Computed values

Compound  Symmetry  measured  Method  Average volume per atom [Å3/atom]
Cr<sub>23</sub>C<sub>6</sub>  Fm-3m, cubic  volume 10.41 Å³/atom (diffraction)  MACE-MPA-0 (a learned potential that was trained on PBE), at its own relaxed structure and not DFT's  10.1
Ba<sub>4</sub>B<sub>11</sub>O<sub>20</sub>F  Cmc2<sub>1</sub>, orthorhombic  volume 12.04 Å³/atom (296 K, diffraction)  B3LYP  12.6